DFT results

1. gallium(III) phosphide (001) surface (P42/mnm, tetragonal), 7.7 Å film: LDA calculated band gap 1.43 eV [expt.: GaP (F-43m): band gap 2.25 eV (p-type)]
2. MoRh4Pt4 (I4/mmm), (100) surface, 8.2 Å film: r²SCAN surface energy 2.54 J/m²
3. Ti2HfCN2 (P-3m1), Zr substituting for Hf, 25% Zr: r²SCAN density of states within about 0.4 eV of the Fermi level 0.329 states/eV per atom
4. chalcopyrite copper aluminum sulfide: LDA calculated widest gap near the Fermi level 1.712 eV, calculated gap between filled and empty levels 1.712 eV [expt.: band gap 3.49 eV (300 K, optical)]